Simulation summary

Calculations on a neutral Al-on-Y antisite in YAlO3 (Pnma) (40-atom cell) with HSE06+D3(BJ)-ATM yield a theoretical widest gap in the density of states around EF of 6.827 eV and a theoretical energy separation between the highest filled and lowest empty states of 6.827 eV.
With r²SCAN, we obtain for palladosilicide (dipalladium silicide) a cell length a of 6.474 Å and a lattice parameter c of 3.510 Å. Experiment gives it a = 6.496, c = 3.433 Å (Fe2P type).
With PET-OMat-S+D3(BJ) (machine-learned potential), we obtain for a neutral Ga vacancy (VGa) in GaSc3O6 (R-3) (vs. pure elements, 40 atoms/cell) a defect formation enthalpy ΔHf of 9.70 eV.
Calculations on a neutral Na vacancy (VNa) (14-fold site) in NaPt3B (P6/mmm) (vs. pure elements, 30 atoms/cell) with WC (remark: doubtful: it includes the strain energy of another functional's geometry) yield a defect formation enthalpy ΔHf of 1.84 eV.
With AM05, we obtain for RbCdBr3 (Pm-3m) a theoretical band-gap energy of 0.55 eV.
With GGA-PBEsol, we obtain for MgCdZnO3 (P21/m) a theoretical widest gap in the density of states around EF of 0.969 eV and a theoretical energy separation between the highest filled and lowest empty states of 0.969 eV.
With GGA-PBEsol, we obtain for Zr5TiO6 (P-6) a N(E) within ~0.4 eV of EF of 0.134 states/eV per atom.
Calculations on the (101) surface of θ-Al2Cu (I4/mcm) (3.8 Å film) with WC yield a work function of 4.49 eV.
Calculations on W2MoGeSi5 (Cm) with PET-OMAD-S (machine-learned potential) yield a shear modulus (VRH average) of 160.9 GPa, a modulus of elasticity (Hill average) of 383.2 GPa, a ν (Hill average) of 0.191, a longitudinal sound velocity vl (polycrystalline) of 6.771 km/s, a transverse elastic wave velocity in the polycrystal of 4.187 km/s and an elastic-constant Debye temperature TD of 575.9 K.
With AM05, we obtain for InGaAl2N4 (11-20) (P3m1) (4.9 Å slab) (remark: doubtful: it includes the strain energy of another functional's geometry) a surface energy σ of 1.83 J/m^2.
Calculations on PtSTe (P-3m1) with r²SCAN yield a theoretical band-gap energy of 0.00 eV.
With GGA-PBE, we obtain for a neutral Au vacancy (VAu) in L21 MnAu2Al (32-atom host supercell) a N(E) within ~0.4 eV of EF of 0.419 states/eV per atom, a spin polarisation in the vicinity of the Fermi level of -27.07 %, a total spin moment per cell of 31.34 Bohr magnetons and a maximum spin magnetic moment on a single atom of 3.804 Bohr magnetons.
Calculations on ZnSnAsP (010) (Cc) (8.1 Å slab) with GGA-PBEsol yield a surface energy σ of 0.70 J/m^2.
With PBE+D3(BJ), we obtain for a substitutional Ti impurity at the Sn site (TiSn) in SnPtS3Se (Pm) (1-in-4 replacement) a theoretical widest gap in the density of states around EF of 0.246 eV and a theoretical energy separation between the highest filled and lowest empty states of 0.246 eV.
With HSE06@PBE, we obtain for Mg2ZnO3 (P21/m) a theoretical band-gap energy of 5.26 eV.
Calculations on the (11-20) surface of InAl2As3 (P3m1) (6.2 Å film) with HSE06@PBE yield a theoretical smallest valence-to-conduction band gap at the same k-point of 1.252 eV.
With GGA-PBE, we obtain for barium zirconium oxide (Imma) a volume of 15.1 Å^3/atom. As measured, BaZrO3 (Pm-3m) has a volume of 14.73 Å³/atom (diffraction).
With vdW-DF-C09, we obtain for a neutral H vacancy (VH) in HAlO2 (Cmc21) (vs. pure elements, 32 atoms/cell) (remark: doubtful: it includes the strain energy of another functional's geometry) a defect formation enthalpy ΔHf of 3.21 eV.
With LDA, we obtain for a sheet of TiVS4 (P2/m) (2 layers) a magnetic moment of 0.00 μB per atom.
Calculations on C11b Cr2Al (110) (I4/mmm) (8.4 Å slab) with LDA (remark: doubtful) yield a work function of 5.09 eV.
Calculations on Na2MnCl4 (Pbam) with GGA-PBEsol yield a volume of 22.1 Å^3/atom. Experimentally, it has a volume of 22.66 Å³/atom (diffraction).
Calculations on a neutral Al vacancy (VAl) (site 2 of 3) in ScAl5N6 (R3) (24-atom host supercell) with r²SCAN yield a mean outward NN displacement Δr around the defect of 0.286 Å and a largest host-atom relaxation distance of 0.316 Å.
Calculations on a neutral Mo vacancy (VMo) (site 2 of 2) in molybdenum mononitride (P63/mmc) (32-atom host supercell) with r²SCAN yield a N(E) within ~0.4 eV of EF of 0.381 states/eV per atom.
Calculations on Cs4SnGeI12 (R-3m) with GGA-PBEsol yield a volume of 41.6 Å^3/atom.
Calculations on bcc palladium with GGA-PBE yield a N(E) within ~0.4 eV of EF of 1.290 states/eV per atom, a c11 of 147.8 GPa, a c12 of 172.7 GPa and a c44 of 94.12 GPa.
With r²SCAN, we obtain for a neutral B interstitial (B_i) in IrCu (R-3m) (32-atom host supercell) a N(E) within ~0.4 eV of EF of 0.840 states/eV per atom.
Calculations on Al5GaSb2As4 (P3m1) with GGA-PBEsol (remark: doubtful: the gap is so narrow that the bands may be inverted) yield a directional harmonic mean hole mass ⟨1/mh*⟩⁻¹ of 0.165 mₑ.
With r2SCAN+D4, we obtain for the (100) surface of SrCu2O3 (Pmmn) (4.0 Å film) (remark: doubtful: the gap is so narrow that the bands may be crossed or inverted) a theoretical band-gap energy of 0.08 eV.
Calculations on Co2Ni2As3P (Pmm2) with GGA-PBE yield a volume of 13.7 Å^3/atom.
With LDA, we obtain for the (010) surface of SnGeN2 (Ima2) (11.7 Å film) an ionization potential (IP) of 4.84 eV.
With PET-OMat-S (machine-learned potential), we obtain for Sr2PdPt3 (R-3m) a volume of 20.5 Å^3/atom.
Calculations on a 2D sheet of Zn2PI with LDA (remark: doubtful) yield an ionization potential (IP) of 4.06 eV.